DFT results

| compound | space group | system | method | volume [Å³ per atom] | observed |
|---|---|---|---|---|---|
| rock-salt strontium selenide | - | - | WC | 30 | volume 30.23 Å³/atom (diffraction) |
| B2NP | P3m1 | external pressure of 4.5 GPa | PBEsol | 9 | - |
| AsMgNa | P4/nmm | +1% (001) biaxial strain | PET-OMat-S (machine-learned potential) | 24 | unstrained AsMgNa (P4/nmm): volume 23.18 Å³/atom (diffraction) |
| InN3Sc2 | P-3m1 | - | revTPSS | 12 | - |
| MoTaW | I4mm | - | PBE | 17 | - |
| B3 aluminum antimonide | - | +1% (001) biaxial strain | PET-OMat-S (machine-learned potential) | 31 | unstrained AlSb (F-43m): volume 28.86 Å³/atom (diffraction) |
| AlInSe2 | I4/mcm | - | LDA | 23 | - |
| copper(I) bromide | P6_3mc | - | GFN1-xTB (tight binding) | 25 | volume 23.77 Å³/atom (diffraction) |